Benchmark for C7H10N2O5 (P21)

Volume
- calculated, r2SCAN+rVV10: 8.07 Å³/atom
- expt.: 8.48 Å³/atom (110 K, diffraction)